DFT-r2SCAN gives half-Heusler FeSbTi (without spin polarization) a volume of 17 Å³ per atom.
DFT-r2SCAN predicts that Ni4Ta2O9 (P-3c1) has a volume of 10 Å³ per atom.
DFT-r2SCAN predicts that tetragonal In11Sn4 (#136) has a volume of 27 Å³ per atom.
HSE06+D3 predicts that monoclinic Cd2HgTe3 (#9) has a volume of 33 Å³ per atom.
r2SCAN+rVV10 predicts that tetragonal Al2S8Zn5 (#119) has a volume of 20 Å³ per atom.
DFT-HSE06 predicts that tetragonal BeHg4Se5 (#82) has a volume of 26 Å³ per atom.
DFT-PBEsol predicts that rhombohedral Ag17AsPt9 (#160) has a volume of 16 Å³ per atom.
optB86b-vdW gives rhombohedral Ag3BiCl6 (#148) a volume of 26 Å³ per atom.
r2SCANh gives PbHg8Zn7O16 (C2/m) a volume of 14 Å³ per atom.
r2SCAN+rVV10 predicts that Cs3OI (P63/mmc) has a volume of 39 Å³ per atom.
DFT-r2SCAN predicts that Ta4Sn (C2/m) has a volume of 19 Å³ per atom.
r2SCANh gives cubic platinum diarsenide (#205) a volume of 18 Å³ per atom. As measured, it has a volume of 17.70 Å³/atom (diffraction).
r2SCAN+U gives alpha-quartz SiO2 (P3221) a volume of 13 Å³ per atom. As measured, it has a volume of 12.56 Å³/atom (diffraction).
DFT-r2SCAN predicts that Er3CuAu2Al3 (P-62m) has a volume of 20 Å³ per atom.
DFT-r2SCAN gives orthorhombic Ba3In2O5Te (#51) (without spin polarization) a volume of 20 Å³ per atom.
DFT-r2SCAN gives orthorhombic AgBa2O3 (#71) a volume of 18 Å³ per atom.